compound; symmetry; case; functional; remark; result; lab value
wurtzite boron arsenide; P6₃mc; biaxially strained by +1.2% in the (0001) plane; HSE06@PBE; -; theoretical minimum direct band gap 2.688 eV; unstrained BAs (zinc blende, F-43m): smallest direct gap = 4.12 eV (300 K, spectroscopic ellipsometry)
Sn₂SSe₃; P-3m1; biaxially strained by +1.5% in the (0001) plane; PBE+D3(BJ); -; effective mass of electrons 0.29 m0; -
Fe₂V; P-3m1; -; PBEsol; -; atomic volume 11.0 Å3/atom; -
BiSbTe3; -; sheet, +1% biaxial strain in its plane; PBEsol; -; electron affinity χ 4.54 eV; -
germanium monosulfide; -; two-dimensional crystal; PBE; -; frequency of the lowest Γ-point optical mode (negative values denote imaginary frequencies) 86.91 cm-1; -
silica; Pna2₁; -; HSE06@PBE; -; theoretical minimum direct band gap 7.566 eV; SiO2 (P42/mnm): optical gap = 8.75 eV (single crystal, 290 K, optical absorption threshold)
GaNa₂; I4/mcm; fixed Na₂Au cell; PBE; doubtful; electronic DOS in a window of about ±0.2 eV centered on the Fermi energy 0.451 states/eV per atom; -
Na2Sb2TeSe3; Pm; -; PBEsol; -; "cell parameter a 7.193 Å; b lattice parameter 4.160 Å; lattice parameter c 7.526 Å; ρ 5.088 g/cm³; ⟨dNN⟩ 2.903 Å; lattice angle β of the conventional cell 108.6 °"; -
TiWO₄; Cmmm; +0.75% uniaxial strain parallel to [001]; PET-OMAD-S (machine-learned potential); -; atomic volume 10.8 Å3/atom; -
La2NiO4; Fmmm; +4.5% shear strain between [110] and [001]; PBE; -; effective mass of electrons 0.60 m0; -
gallium vanadate; Cmmm; -; PBEsol; -; formation energy -2.13 eV/atom; -
NaCl-type gallium arsenide; -; -; GFN1-xTB (tight binding); -; atomic volume 19.7 Å3/atom; GaAs (F-43m): volume = 22.59 Å³/atom (diffraction)
CdBe₃O₄; Pm; biaxially strained by -1.5% in the (001) plane; PBEsol; -; theoretical bandgap energy 1.61 eV; -
MoSi2; Fm-3m; -; PBE+D2; -; atomic volume 16.1 Å3/atom; MoSi2 (I4/mmm): volume = 13.42 Å³/atom (diffraction)
cubic perovskite neodymium aluminate; Pm-3m; fixed GdAlO₃ cell; PBE; -; "electronic DOS in a window of about ±0.2 eV centered on the Fermi energy 1.363 states/eV per atom; spin polarisation near the Fermi level 100 %; largest single-site spin moment (m_max) 2.854 μ_B"; -
ScH2F; P4/mmm; on the lattice of InH2F; PW91; -; frequency of the lowest Γ-point optical mode (negative values denote imaginary frequencies) -412.6 cm-1; -
In2Si2O7; C2/m; -; PBEsol; -; "shortest In–neighbor distance in the first coordination shell 2.124 Å; longest center-to-vertex distance in the In coordination polyhedron 2.243 Å"; -
RhFeGe; P-62m; -; LAK; -; net magnetic moment μ 1.02 μB per atom; -
Zn₁₃Cr; C2/m; -; SCAN; -; electronic DOS in a window of about ±0.4 eV centered on the Fermi energy 0.287 states/eV per atom; -
Pt₆FeMn; P4/mmm; biaxially strained by +2% in the (001) plane; PBE; -; theoretical bandgap energy 0.00 eV; -
GaAgRe₂; P4/mmm; -; PET-OMat-S (machine-learned potential); -; formation energy 0.65 eV/atom; -
Pd₂NdSi₂; I4/mmm; biaxially strained by +1.6% in the (001) plane; PBEsol; -; average in-plane stress (tensile positive) 2.333 GPa; -
AuInS₃; C2/c; -; r2SCAN; -; effective mass of electrons 0.60 m0; -
GaScB₂N₄; P-42m; -0.8% uniaxial strain parallel to [110]; PBEsol; -; average lateral strain 0.165 %; -
GaAl2BN4; P3m1; at 6 GPa; HSE06@PBE; -; theoretical minimum direct band gap 5.052 eV; -
thallium monotelluride; I4/mcm; biaxially strained by -2% in the (100) plane; MACE-MPA-0 (machine-learned potential); -; "strain energy per atom 2.766 meV/atom; average in-plane stress (tensile positive) -0.592 GPa"; -
ZnCd₂F₆; Immm; under 3 GPa pressure; LDA; doubtful; directional harmonic mean hole mass ⟨1/mh*⟩⁻¹ 3.376 m0; -
bcc iron; Im-3m; under 6 GPa pressure; EAM (force field); -; atomic volume 11.4 Å3/atom; Fe (Im-3m) at ambient pressure: volume = 11.64 Å³/atom (10 K, diffraction)
Cd3HgTe4; P-43m; at 4 GPa; PBEsol; -; "cell parameter a 6.334 Å; ρ 6.851 g/cm³; ⟨dNN⟩ 2.741 Å; shortest Hg–neighbor distance in the first coordination shell 2.754 Å; longest center-to-vertex distance in the Hg coordination polyhedron 2.754 Å; relative volume change -7.540 %"; -
MnFeCo3Ni3; P-4m2; -; r2SCAN; -; "electronic DOS in a window of about ±0.2 eV centered on the Fermi energy 0.609 states/eV per atom; largest single-site spin moment (m_max) 3.607 μ_B"; -
Ge₂Ga₂Te₅; P-3m1; -; r2SCAN+rVV10; -; electronic DOS in a window of about ±0.2 eV centered on the Fermi energy 0.338 states/eV per atom; -
Fe₅BSi₂; I4/mcm; -; PBE; -; theoretical E_CBM − E_VBM over the mesh k-points only (may exceed the true Eg, taken as 0 if below 0.1 eV) 0.00 eV; -